DFT results

[DFT (LDA)] CdSiSe2 [P-6m2, No. 187], -2% uniaxial strain along [0001]: volume per atom = 24.7 Å^3/atom
[DFT-PBEsol] ScAlO3 [R3, No. 146]: volume per atom = 10.0 Å^3/atom [lab value: ScAlO3 (Pnma): volume = 9.30 Å³/atom (293 K, diffraction)]
[PET-OMAD-S (machine-learned potential)] ordered Sc0.5Ga0.5N [P3m1, No. 156], +1% biaxial strain in the (11-20) plane: volume per atom = 12.9 Å^3/atom
[PBE+D3(BJ)] GeSSe [P3m1, No. 156]: volume per atom = 20.8 Å^3/atom
[PET-OMat-S (machine-learned potential)] TaCo2Ni [Pmm2]: volume per atom = 12.5 Å^3/atom
[PET-OMat-S (machine-learned potential)] Cu2BiS3 [P21/c]: volume per atom = 22.1 Å^3/atom
[WC] AuMn [Pm-3m, No. 221] (remark: not the ground state): volume per atom = 15.9 Å^3/atom
[DFT-PBEsol] Zr5C2N3 [I4/mmm]: volume per atom = 12.2 Å^3/atom